DFT results

Task: estimate the r²SCAN result for the Hf-Mn-Sn compound HfMn6Sn6 (P6/mmm).
Answer: formation energy per atom -0.1 eV/atom

Task: estimate the r²SCAN+D4 result for LiPH2Se2 (C2/m).
Answer: formation energy per atom -0.4 eV/atom

Task: estimate the r²SCANh result for Ti7Pb16SiO32 (Cm).
Answer: formation energy per atom -2.1 eV/atom

Q: What does r²SCAN+rVV10 give for barium plutonate (BaPuO3) (Pm-3m)?
A: The formation energy per atom is -3.3 eV/atom.
Experiment gives BaPuO3 (Pnma) a formation enthalpy of -1661 kJ/mol (a second-law value, by Knudsen-cell mass spectrometry).

Q: What does r²SCAN give for HfTi3N (hafnium titanium nitride) (C2/m)?
A: The formation energy per atom is -0.8 eV/atom.

Task: estimate the r²SCAN+rVV10 result for In2GeTe (P-4m2).
Answer: formation energy per atom -0.2 eV/atom

Q: What does r²SCAN give for FeZr31N32 (Pm-3m)?
A: The formation energy per atom is -1.9 eV/atom.

Q: What does r²SCAN give for AgCa2SbO6 (P2_1/m)?
A: The formation energy per atom is -2.0 eV/atom.